* NbSn3S8, two-dimensional crystal: DFT-PBEsol work function Φ 5.72 eV
* ScIn2AlN4 (Amm2), Hf_Sc, substituted fraction x = 1/4: PET-MAD-S 1.6 (machine-learned potential) substitution energy -0.55 eV
* AgCuAl3 (I4mm), neutral Cu_Ag, relative to the pure elements, supercell of 45 atoms: hybrid DFT (HSE06) (remark: doubtful: it includes the strain energy of another functional's geometry) formation energy -0.26 eV
* Sr2SbBr, thin (001)-oriented layer, ~10 Å slab cut parallel to {100} of the cubic parent structure, with Bi occupying the outermost Sb sites: hybrid DFT (HSE06) calculated minimum direct band gap 1.545 eV
* YAg2In (Fm-3m), (110) surface, 7.3 Å film: r2SCAN+rVV10 mean density of states in a window of roughly ±0.2 eV centred on EF 0.579 states/eV per atom
* TiNb2Mn3 (P4/mmm): GAM (remark: doubtful) highest spin moment of any atom 0.614 μ_B
* Na2Li2ZrS4 (C2/m): DFT-PBEsol (remark: doubtful) me* 0.63 m_e
* Pd3AuSb8 (0001) surface (R-3), 11.3 Å thick film: mBEEF work function Φ 4.60 eV
* Zr3Re8Al (P3m1): DFT (LDA) mean density of states in a window of roughly ±0.4 eV centred on EF 0.771 states/eV per atom
* Sc2HfIr9 (P4/mmm), neutral V_Sc, 24 atoms per supercell: r2SCAN+D3(BJ) mean density of states in a window of roughly ±0.4 eV centred on EF 0.809 states/eV per atom
* Mg4Au5Al (P4/mmm), (101) surface, 12.7 Å film: HISS (remark: doubtful) mean density of states in a window of roughly ±0.2 eV centred on EF 0.243 states/eV per atom
* zirconium tungstate, As_O (1-fold site) in a sheet, substituted fraction x = 1/24: DFT (r2SCAN) total magnetic moment per cell 1 μ_B, highest spin moment of any atom 0.389 μ_B
* HgAsP, thin (11-20)-oriented layer, thickness t ≈ 9 Å (ordered-cell indices): hybrid DFT (HSE06) calculated band-gap energy 0.38 eV
* HgSnBi2 (11-20) surface (R-3m), 6.6 Å thick film: DFT (r2SCAN) average nearest-neighbor distance ⟨dNN⟩ 2.992 Å, film thickness t from the outermost nuclear positions 5.042 Å, minimum atomic pair distance r_min 2.900 Å
* Ag2ZnSiS4 (Pc), Cu substituting for Zn, 1 in 4: hybrid DFT (HSE06) (remark: doubtful: it includes the strain energy of another functional's geometry) substitution energy 1.86 eV
* chromium disulfide (Pa-3), Cl_S, 6.25% Cl-doped: vdW-DF2 mean density of states in a window of roughly ±0.4 eV centred on EF 0.303 states/eV per atom, spin polarization around the Fermi energy 10.59 %, total magnetic moment per cell 17.32 μ_B, highest spin moment of any atom 2.552 μ_B
* ordered Pt2Ge0.5Si0.5 (P4/mmm), neutral Pt_Ge, relative to the pure elements, supercell of 24 atoms: DFT-PBEsol formation energy 2.37 eV
* EuTa2O6 (P4/mmm): PBEsol+SOC mean density of states in a window of roughly ±0.4 eV centred on EF 0.776 states/eV per atom, highest spin moment of any atom 6.426 μ_B, maximum on-site orbital magnetic moment (absolute value) 0.519 μ_B
* AgCuNiSn (R-3m): hybrid DFT (HSE06) mean density of states in a window of roughly ±0.4 eV centred on EF 0.317 states/eV per atom
* ZrNi4In (F-43m), Pd_Ni, substituted fraction x = 1/16: DFT (LDA) mean density of states in a window of roughly ±0.4 eV centred on EF 0.832 states/eV per atom
* MgNiSi (100) surface (P4/nmm), 7.7 Å thick film: hybrid DFT (HSE06) work function Φ 4.38 eV
* LiFeHfTiO6 (R3): hybrid DFT (HSE06) ρ 5.988 g/cm³, average nearest-neighbor distance ⟨dNN⟩ 1.941 Å, cell length a 5.171 Å, c lattice constant 13.84 Å, mean bond length at the Ti site for 3-fold coordination 1.852 Å, mean bond length at the Hf site for 3-fold coordination 2.022 Å
* CaMgSc4O8 (R3m), Cd_Sc (4-fold site), substituted fraction x = 1/16: DFT (r2SCAN) cell length a 6.282 Å, c lattice constant 15.59 Å, average nearest-neighbor distance at the 4-coordinate dopant site 2.185 Å, lattice volume change on a per-atom basis 0.919 %
* chalcopyrite zinc tin diarsenide, Se_As, substituted fraction x = 1/16: AK13 calculated maximum bandgap in the neighbourhood of the Fermi energy 0.601 eV, calculated HOMO-LUMO gap 0.000 eV [experiment: undoped ZnSnAs2 (I-42d): band gap = 0.7 eV (polycrystal, thermal gap from Arrhenius slope of high-temperature conductivity)]